Calculated properties

Zr2Ni in I4/mcm | PBEsol | computed band gap 0.00 eV [experiment: band gap = 0 eV (a metal, no gap)]
monoclinic Mo₂W₂Se₃Te₅ in Pm, under biaxial strain of +0.75% in the (001) plane | r2SCAN+D3(BJ) | computed band gap 0.00 eV
TaNb2AsP2 in Cm, +2% uniaxial strain along [100], other dimensions held | PBE | computed band gap 0.00 eV
trigonal CuRb₂SbCl₆ in P3̄m1, external pressure of 4.5 GPa | revPBE | computed band gap 1.73 eV
tetragonal CSi₅ in I4̄m2, +1.5% shear, axes [100] and [001] | PBEsol+D3 | computed band gap 0.00 eV
monoclinic ordered CdS₀.₈Se₀.₂ in Cm | HSE06@PBE | computed band gap 1.80 eV
hexagonal NbTaZr₂N₄ in P6̄m2, under biaxial strain of -0.75% in the (112̄0) plane | PBEsol | computed band gap 0.00 eV
monoclinic Pd₃As₂Se₂ in C2/m | optB88-vdW | computed band gap 0.00 eV
tetragonal ordered Ge₀.₂Si₀.₈C in I4̄ | HSE06@PBE | computed band gap 2.36 eV
tetragonal In₂Sc₂YN₅ in I4/mmm | HSE06 | computed band gap 1.68 eV
orthorhombic PbSiGe₂ in Pmm2 | TPSS | computed band gap 0.00 eV
PdNi3Ti2Si2 in Pmm2 | SCAN | computed band gap 0.00 eV
paraelectric NbLiO₃ | HSE06@PBE | computed band gap 4.45 eV [experiment: NbLiO3 (trigonal, R3c): band gap = 4.0 eV]
orthorhombic Al₄PAs₂Sb in Pmm2 | GW (G₀W₀@PBE) | computed band gap 1.35 eV
orthorhombic NbTa₂C₃ in Immm, with the lattice vectors of Ta₂VC₃ | RPBE | computed band gap 0.00 eV
beta-tin-type InSb in I4̄m2, ε_biax = +1% in the (001) plane, all other strains zero | r2SCAN+rVV10 | computed band gap 0.00 eV [experiment: unstrained InSb (sphalerite, F-43m): band gap = 0.17 eV (300 K, direct)]
tetragonal MnCoAg₂O₄ in I4̄m2 | PW91 | computed band gap 0.00 eV
orthorhombic TaHf₃Si₈ in C222 | PBEsol | computed band gap 0.00 eV
Ti₃C₂Ge MAX phase, external pressure of 3 GPa | PBEsol | computed band gap 0.00 eV [experiment: Ti3C2Ge (MAX phase, P63/mmc) at ambient pressure: band gap = 0 eV (a metal, no gap)]
monoclinic PbSnSSe in Pm, uniaxial strain ∥ [010]: -1.5% | LDA | computed band gap 0.45 eV
27R-SiC, under uniaxial strain of -2.4% in the [11̄00] direction, other dimensions fixed | PBEsol | computed band gap 1.61 eV [experiment: unstrained SiC (6H, P63mc): band gap = 3.0 eV (UV-Vis-NIR transmission)]
cubic NiYSb in F4̄3m | PBEsol | computed band gap 0.33 eV
tetragonal GeSc₂S₂Te₂ in I4̄m2 | PBEsol (remark: doubtful: the gap is so narrow that the bands may be crossed or inverted) | computed band gap 0.12 eV
orthorhombic NiZrSi₂ in Pmn2₁, under biaxial strain of -0.8% in the (001) plane | PBE | computed band gap 0.00 eV